DFT results

crystal	space group	system	theory	volume [Å³/atom]	lab value
monoclinic AgNCO	P21/m, monoclinic	-3% uniaxial strain along [100]	PET-MAD-S 1.6+D3(BJ) (machine-learned potential)	13.8	unstrained AgNCO (P21/m): volume = 14.89 Å³/atom (diffraction)
Ca6Se3O2	C2/m	+1% biaxial strain in the (001) plane	PET-MAD-S 1.6 (machine-learned potential)	23.0	-